How well do first-principles methods describe Li3AlSiO5 (Pna21)?

Volume. Calculations give 9.86 Å³/atom with r²SCAN. In the lab it is 9.91 Å³/atom (296 K, diffraction).